Simulation summary

* tetragonal Pd2Ni2GeTa (#99): BEEF-vdW cell volume per atom 15 Å³/atom
* tetragonal LiAgAl2Se4 (#82): PBEsol cell volume per atom 23 Å³/atom
* VNi (Pm-3m): HSE12 cell volume per atom 13 Å³/atom
* corundum-type V2O3 (#167): LDA (remark: doubtful) cell volume per atom 9 Å³/atom [experimental value: volume 9.86 Å³/atom (diffraction)]
* monoclinic KAuCdS2 (#13), +1% axial strain in the [100] direction: r²SCAN cell volume per atom 26 Å³/atom
* monoclinic SnTiSe4 (#5): rVV10 cell volume per atom 25 Å³/atom
* monoclinic C3H3BrN2O3 (#11), biaxially strained by +1% in the (001) plane: r2SCAN+D3(BJ) cell volume per atom 12 Å³/atom
* rhombohedral ZnInPSe (#160): HSE06 cell volume per atom 25 Å³/atom